Formula  Space group  System  Theory  Result  experiment
tetragonal BaAuSn<sub>3</sub>  I4mm  -  r²SCAN  cell volume per atom 28.6 Å^3/atom  volume 27.75 Å³/atom (293 K, diffraction)
orthorhombic NbRu<sub>6</sub>Al<sub>5</sub>  Immm  (001) surface, 19.1 Å thick layer  r²SCAN  average nearest-neighbor distance ⟨d<sub>NN</sub>⟩ 2.583 Å; height difference between the highest and lowest nuclei in the film 17.01 Å; min. internuclear distance 2.558 Å  -
monoclinic Ca<sub>3</sub>Pd<sub>8</sub>Au  Cm  neutral missing palladium atom (site 1 of 4), 36-atom simulation cell  MS-PBEl  electronic DOS in a window of about ±0.4 eV centered on the Fermi energy 0.573 states/eV per atom  -
orthorhombic Zr<sub>3</sub>Co<sub>3</sub>Zn<sub>2</sub>Hg  Amm2  -  PBEsol+DMFT  maximum long-time d-shell magnetic moment in the paramagnetic phase 0.291 μB; largest instantaneous d-shell magnetic moment 1.421 μB; quasiparticle mass enhancement factor m*/m<sub>b</sub> 1.280  -
CdGeO3 perovskite  Pnma  (001) surface, 10.5 Å film  HSEsol+SOC  theoretical band-gap energy 2.59 eV  -
rhombohedral NaLa<sub>2</sub>NbO<sub>6</sub>  R3  neutral missing lanthanum atom (site 2 of 2), 30-atom simulation cell  PBEsol  net μ<sub>spin</sub> per cell 3 μB; largest atomic spin magnetic moment 0.511 μB  -
rhombohedral SrCaNI  R-3m  -  HSE06  theoretical band-gap energy 3.11 eV  -
ScInSe2  R-3m  neutral Se vacancy, 28-atom cell  WC  theoretical widest gap in the density of states around E<sub>F</sub> 0.380 eV; theoretical gap between the highest occupied and lowest unoccupied levels 0.380 eV  -